Calculated properties

We ran PBEsol on lead manganese cadmium fluoride (PbMnCdF6) [P312, no. 149] and found that its electron effective mass is 0.65 electron masses.

When barium dititanate [C2/m, no. 12] (at 4 GPa) is calculated with PBEsol, the volume is 12.2 Å³ per atom. Experiment gives BaTi2O5 (C2/m) at ambient pressure a volume of 12.68 Å³/atom (diffraction).

When ordered In0.4Ga0.6P [Imm2, no. 44] (biaxial ε_∥ = -0.8%, (100) plane) is calculated with r2SCAN, the computed smallest direct gap is 1.655 eV. Experiment gives In0.4Ga0.6P (alloy, F-43m) a band gap of 1.85 eV (approximate, 30-35 nm film made by In ion implantation into GaP(111) and annealing).

We ran PET-OMAD-S (machine-learned potential) on In6N4PAs [P3m1, no. 156] (remark: without LO-TO splitting) and found that its highest zone-center phonon is 535 cm⁻¹.

We ran optB88-vdW on Sr3Ag4Si2 [C2/m] (on the lattice of Sr3Zn4Si2) and found that its density of states within about 0.2 eV of the Fermi level is 0.402 states/eV per atom.

We ran PBEsol on bismuth selenide (Bi4Se3) [C2/m, no. 12] and found that its mean distance from the Bi site to its first shell of neighbours is 2.984 Å.

When intermetallic Fe4CoNi3 [P4mm, no. 99] (biaxial ε_∥ = +1%, (100) plane) is calculated with LAK, the density of states within about 0.2 eV of the Fermi level is 0.682 states/eV per atom, the spin polarisation near the Fermi level is -65.68 % and the largest spin moment on one atom is 2.903 μB.

We ran r2SCAN on intermetallic BaLa2Ir [R-3m, no. 166] (biaxial ε_∥ = +1%, (0001) plane) and found that its density of states within about 0.2 eV of the Fermi level is 0.867 states/eV per atom, its energy relative to the unstrained cell is 1.482 meV/atom and its mean in-plane stress, positive in tension is 0.603 GPa.

We ran TM on vanadium arsenide (V3As2) [P4/m, no. 83] (biaxial ε_∥ = -4.5%, (110) plane) and found that its density of states within about 0.4 eV of the Fermi level is 0.717 states/eV per atom, its spin polarisation near the Fermi level is 8.80 % and its largest spin moment on one atom is 1.277 μB.

When M-type lutetium tantalate [C2/c, no. 15] (biaxial ε_∥ = -1%, (100) plane) is calculated with r2SCAN, the volume is 11.8 Å³ per atom. Experimentally, unstrained LuTaO4 (P2/c) has a volume of 11.92 Å³/atom (diffraction).

We ran HSE06+D3(BJ) on C7H5Br2NO2 [P-1, no. 2] (uniaxially strained by -1% along [001]) and found that its computed band gap is 3.69 eV.

We ran PBEsol on intermetallic Hf5AlRh4 [P4/mmm, no. 123] (at 6 GPa) and found that its density of states within about 0.2 eV of the Fermi level is 0.770 states/eV per atom.

We ran r2SCAN on scandium bismuth ruthenium oxide (ScBi3Ru2O9) [C2/m, no. 12] (at 10 GPa) and found that its longest distance from Bi to its first shell of neighbours is 3.005 Å and its change in volume is -5.773 %.

We ran BEEF-vdW on iron nickel phosphide (FeNiP) [P-62m, no. 189] and found that its density of states within about 0.2 eV of the Fermi level is 0.672 states/eV per atom, its spin polarisation near the Fermi level is -63.20 % and its largest spin moment on one atom is 1.474 μB.

When ScInPo2 [P-3m1, no. 164] is calculated with WC (remark: without LO-TO splitting), the highest zone-center phonon is 226 cm⁻¹.

We ran rSCAN on thallium rhodium chromium oxide (TlRhCrO6) [P312, no. 149] (remark: doubtful: the run may have ended in a false, metastable or unconverged electronic or spin state) and found that its magnetic moment is 0.06 μB per atom.

When C2F6Br5SeTa [Cmc2_1, no. 36] is calculated with rVV10, the formation energy is -1.30 eV per atom.

When intermetallic CrFeCo4Al2 [R-3m, no. 166] is calculated with PBEsol+SOC, the magnetic moment is 1.00 μB per atom.

We ran SevenNet-l3i5 (machine-learned potential) on Lu2CN2O2 [P-3m1, no. 164] and found that its shear modulus (Hill average) is 36.62 GPa, its Young's modulus (Hill average) is 100.8 GPa, its elastic constant C11 is 193.7 GPa, its elastic constant C12 is 99.96 GPa, its elastic constant C13 is 97.32 GPa and its elastic constant C33 is 257.0 GPa.

We ran r2SCAN on Hf8Ni4As3P [Cm, no. 8] (biaxial ε_∥ = +0.75%, (001) plane) and found that its longest distance from Ni to its first shell of neighbours is 3.004 Å and its strain normal to the (001) plane is -0.680 %.

When RbAg2PS4 [I-42m, no. 121] is calculated with PET-OMat-S (machine-learned potential) (remark: without LO-TO splitting), the highest zone-center phonon is 495 cm⁻¹.

We ran MACE-MPA-0 (machine-learned potential) on Pb2Cu2CoO2S2 [I4/mmm] (remark: doubtful: it relaxed to a cell whose proportions differ from the given one's by over 8%; without LO-TO splitting) and found that its highest zone-center phonon is 414 cm⁻¹.

When Zn2SnSiP4 [I-4, no. 82] is calculated with LDA, the lowest optical phonon at the zone centre (negative if imaginary) is 88.42 cm⁻¹.

When zirconium niobium selenide (ZrNb3Se8) [R-3m, no. 166] (biaxial ε_∥ = -2.4%, (0001) plane) is calculated with r²SCAN+rVV10, the volume is 22.6 Å³ per atom.